With WC, we obtain for AgSnBi in P-43m a mean density of states in a window of roughly ±0.4 eV centred on EF of 0.524 states/eV per atom.
With HSEsol, we obtain for YMnC2 in Cmcm (spins parallel) a mean density of states in a window of roughly ±0.4 eV centred on EF of 0.144 states/eV per atom, a spin polarization near EF of -32.69 % and a largest on-site spin moment of 2.239 μ_B.
Calculations on Co8 Nb3 Pt1 in #156 (at a pressure of 6 GPa) with GGA-PBEsol yield a mean density of states in a window of roughly ±0.4 eV centred on EF of 1.282 states/eV per atom, a spin polarization near EF of -5.90 % and a largest on-site spin moment of 0.573 μ_B.
Calculations on Co1 Pt3 in #12 (↑↓↑↓ spin order) with AM05 yield a mean density of states in a window of roughly ±0.4 eV centred on EF of 1.521 states/eV per atom, a largest on-site spin moment of 1.726 μ_B and a total energy relative to the calculation initialised with parallel magnetic moments of 229.3 meV per Co atom. When Co1 Pt3 (Pm-3m) is measured, the ordered moment is 1.64 μB (for Co, polarized neutron diffraction).